Simulation summary

| Crystal | Symmetry | Case | Theory | Volume [Å³/atom] | experimental value |
|---|---|---|---|---|---|
| orthorhombic bismuth indate (BiInO₃) | Pnma | +1% biaxial strain in the (001) plane | DFT-PBE | 14 | unstrained BiInO3 (Pnma): volume 13.99 Å³/atom (diffraction) |
| trigonal Sn₃SSeTe | P3m1 | - | PET-OMat-S (machine-learned potential) | 29 | - |
| trigonal Zr₂HfS₆ | P-3m1 | - | DFT-PBEsol | 18 | - |
| orthorhombic W₄Ti | Fmmm | +1.6% biaxial strain in the (001) plane | EAM (force field) | 17 | - |
| rhombohedral Co₇Mo₃Ti₃ | R3m | - | DFT-PBEsol | 12 | - |
| alpha-GeSe | Pnma | - | DFT (LDA) | 22 | volume 22.57 Å³/atom (diffraction) |
| monoclinic Cu₂CdMgO₄ | Pm | Pm order with 62% unlike pairs | PET-OMat-S (machine-learned potential) | 13 | - |
| rhombohedral NbZr₂HfN₄ | R3m | +1.5% uniaxial strain along [0001] | DFT-PBEsol | 11 | - |